First-principles data

- HfPd in Cmcm, No. 63: WC volume 18.1 Å³ per atom
- LaCoSi$_3$ in Fmm2, No. 42: DFT (PBEsol) (remark: doubtful: it relaxed to a cell whose proportions differ from the given one's by over 8%) volume 16.4 Å³ per atom
- TaMoN in P4/nmm: DFT (LDA) volume 12.0 Å³ per atom; vs experiment: volume 12.34 Å³/atom (diffraction)
- Hf2V4CN5 in P3m1: DFT (r2SCAN) volume 9.7 Å³ per atom
- Mo$_2$ReSSe$_5$ in Cm, No. 8, -2.4% (001) biaxial strain: HSE06+D3(BJ) volume 17.7 Å³ per atom
- half-Heusler HfPdSn in F$\bar{4}$3m, No. 216, -2.4% (111) biaxial strain: PET-OMat-S (machine-learned potential) volume 20.8 Å³ per atom; vs experiment: unstrained HfPdSn (F-43m): volume 20.83 Å³/atom (diffraction)
- BaNi$_2$Pb$_2$O$_7$ in I4/mmm, No. 139: SevenNet-0 (machine-learned potential) (remark: not the ground state) volume 13.9 Å³ per atom
- HfPt$_5$Al in P4/mmm, No. 123: DFT (LDA) volume 15.6 Å³ per atom
- InGaN$_2$ in P$\bar{4}$m2, No. 115, +1% (100) biaxial strain: GFN1-xTB (tight binding) volume 15.0 Å³ per atom
- HgZn$_3$Se$_4$ in P$\bar{4}$3m, No. 215: DFT (PBEsol) volume 23.8 Å³ per atom
- rock-salt NbC: HISS volume 10.9 Å³ per atom; vs experiment: volume 11.16 Å³/atom (diffraction)
- ZrNiGeSi in Pmn2$_1$, No. 31: r2SCAN+SOC volume 15.0 Å³ per atom
- wurtzite ZnTe in P63mc, +1.2% biaxial strain in the (0001) plane: DFT (LDA) volume 27.2 Å³ per atom; vs experiment: unstrained ZnTe (P63mc): volume 27.59 Å³/atom (diffraction)
- Ga$_2$Te$_2$S in Cc, No. 9: DFT (r2SCAN) volume 30.3 Å³ per atom
- WPt$_2$ in Cmcm, No. 63: DFT (LDA) volume 14.8 Å³ per atom
- MgHg$_2$Se$_2$Te in Cmc2$_1$, No. 36: PET-OMat-S (machine-learned potential) volume 31.4 Å³ per atom